crystal & space group & case & method & driving force to decompose in water at pH 13 and 1.6 V [eV per atom] & share of its atoms other than O and H that dissolve or leave as gas at pH 13 and 1.6 V [%] & volume of the solids with oxygen that it turns into at pH 13 and 1.6 V, over its own \\
\hline
Ni₇O₈ & P2₁/m, no. 11 & pH: 13 & a Pourbaix diagram (r²SCAN+U, with tabulated energies of ions and oxides) & 0.26 & 0.0 & 1.5 \\